As measured, unstrained BiFeO3 (rhombohedrally distorted perovskite, R3c) has an ordered moment of 4.11 μB (single crystal, for Fe). At the PBEsol level, rhombohedral BFO in R3c ((11-20) in-plane biaxial strain of -2%) shows a maximum site-projected spin moment of 3.477 μ_B, an E_strained − E_unstrained of 4.948 meV atom⁻¹ and an average in-plane stress (tensile positive) of -3.360 GPa. According to HSE06+D3, ScBi3Sb2Te9 in P3m1 (+0.5% uniaxial strain along [11-20]) has a calculated electronic band gap of 0.6 eV. At the r2SCAN level, TaRuPt4 in F-43m shows a bulk modulus of 255 GPa. At the PBEsol+DMFT level, Ta3Ru3AgAl in Pmm2 (constrained to the Mo3Ru3AgAl lattice) shows a long-time d-shell moment in the paramagnet (maximum over sites) of 0.146 μ_B, a maximum equal-time d-shell moment of 1.545 μ_B and a quasiparticle mass enhancement factor m*/mb of 1.108. At the WC level, NiCu3Al8 in C222 (at p = 12 GPa) shows a volume per atom of 13 A^3/atom. According to PBEsol, Ag2Se3 in Immm (remark: without LO-TO splitting) has a maximum zone-center phonon frequency (no LO-TO splitting) of 184 1/cm. At the LDA level, Ag2Cu5 in I4/mmm (remark: doubtful: it includes the strain energy of another functional's geometry) shows a heat of formation of 0.1 eV atom⁻¹. According to optB88-vdW, W2TiTe6 in P-6m2 has a calculated electronic band gap of 0.0 eV. According to LDA, WSnS4 in Pmmn (remark: doubtful: it relaxed to a cell whose proportions differ from the given one's by over 8%) has a DOS near EF (about ±0.4 eV) of 0.361 states/eV per atom. According to SevenNet-l3i5 (machine-learned potential), Ba2Mg6PbSi2 in Cm (remark: without LO-TO splitting) has a maximum zone-center phonon frequency (no LO-TO splitting) of 252 1/cm. According to MACE-MPA-0 (machine-learned potential), Cu3Fe2Co in Pm (at p = 4 GPa) (remark: doubtful) has a volume per atom of 11 A^3/atom. At the AK13 level, Cs2Pb2STe2 in C2/m (remark: doubtful) shows a hole eff. mass (directional harmonic avg.) of 1.228 m_0. At the MACE-MPA-0 (machine-learned potential) level, Tl4MnSnF12 in R-3m shows a volume per atom of 20 A^3/atom. According to r2SCAN, copper(II) hexafluorozirconate in R-3 (remark: doubtful: the average over energy may be far from the value at the Fermi level itself, and can even change the other way) has a DOS near EF (about ±0.4 eV) of 0.334 states/eV per atom. At the PET-OMat-S (machine-learned potential) level, K2MgCl2Br2 in I4/mmm (remark: without LO-TO splitting) shows a maximum zone-center phonon frequency (no LO-TO splitting) of 262 1/cm. At the r²SCAN-L level, NbInF3 in Pm-3m shows a volume per atom of 16 A^3/atom. In the lab, Zn2V2O7 (C2/m) shows a volume of 12.71 Å³/atom (diffraction). According to PBEsol, alpha-Zn2V2O7 in C2/c has a volume per atom of 13 A^3/atom. According to GFN1-xTB (tight binding), Al4NP2As in Pmm2 has a Debye temperature ΘD from the average sound velocity of 423.6 K. At the HSE06 level, Rb2MoWCl12 in R-3m (+4.5% biaxial strain in the (0001) plane, other dimensions held) shows a maximum site-projected spin moment of 0.875 μ_B. At the r2SCAN level, Cd2Ta3O8 in C2/m shows an average distance from the Cd site to its 6 nearest neighbors of 2.399 angstrom. According to HSE06, Al2NP in R3m (at p = 6 GPa) has a volume per atom of 14 A^3/atom. According to MACE-MPA-0 (machine-learned potential), Sc2FeIr in P4/mmm has an elastic stiffness constant C44 of 58.07 GPa, a Voigt-Reuss-Hill Poisson ratio ν_VRH of 0.305, a speed of sound (longitudinal, polycrystalline) of 4.765 km/s, an isotropic aggregate VS of 2.524 km/s and a Debye temperature ΘD from the average sound velocity of 332.3 K. At the r2SCAN level, Ag2Cu3Al5 in Cm (-2.4% biaxial strain in the (100) plane) shows a longest Al–neighbour distance in the first coordination sphere of 3.255 angstrom and a perpendicular strain ε⊥ along the (100) normal of 1.793 %. At the r2SCAN level, MoPd7 in I4/mmm shows a volume per atom of 15 A^3/atom.